SnMg2GeO6 (#146), In_Sn defect, substitution level 1/4
functional: LAK
remark: doubtful: it includes the strain energy of another functional's geometry
substitution energy: 2.3 eV

Pb6SSe5 (#12)
functional: MACE-MPA-0 (machine-learned potential)
bulk modulus: 44 GPa

2H-WS2 (P63/mmc)
functional: rev-vdW-DF2
volume: 18 Å³ per atom
expt.: volume = 17.68 Å³/atom (diffraction)

ZnCdMg2O4(11-20) slab (#156), thickness t = 5.0 Å
functional: PBE+D3
remark: doubtful: it includes the strain energy of another functional's geometry
surface energy: 1.4 J/m²

Zn6Te4SSe (#115)
functional: PET-OMAD-S (machine-learned potential)
bulk modulus: 55 GPa

SnZnN2 (#160), Zn_Sn^0 defect, calculated in a cell of 28 atoms
functional: DFT (LDA)
largest spin moment on one atom: 0.000 μB

Ca2Si2AsP2Br3 (#8)
functional: PET-OMat-S (machine-learned potential)
highest zone-centre vibration of the computed cell: 480.9 cm⁻¹

BaMgC2O6 (R-3m)
functional: DFT-r2SCAN
calculated band gap: 4.7 eV

Sr2HfSnO6 (I4/m), (100) surface, 8.5 Å film
functional: r2SCAN+D3(BJ)
surface energy: 1.6 J/m²

Fe2Th (#227)
functional: DFT-r2SCAN
density of states within about 0.4 eV of the Fermi level: 1.107 states/eV per atom
spin polarisation near the Fermi level: -28.19 %
largest spin moment on one atom: 2.539 μB

Sb2S3, sheet
functional: DFT-PBE
ionization potential: 5.5 eV

Pt2HfSeS4Te (#8)
functional: r2SCAN+D3(BJ)
energy of formation: -0.8 eV per atom

BP (#194)
functional: rVV10
volume: 17 Å³ per atom
expt.: BP (F-43m): volume = 11.68 Å³/atom (diffraction)

Mg2SnZnO4 (I4mm), (110) surface, 4.3 Å film
functional: DFT-PBEsol
surface energy: 0.5 J/m²

Al5Cu4Fe (#12)
functional: DFT-PBEsol
net moment: 0.1 μB per atom

ScKO2(11-20) slab (#166), thickness t = 9.6 Å
functional: DFT-HSE06
ionization potential: 4.7 eV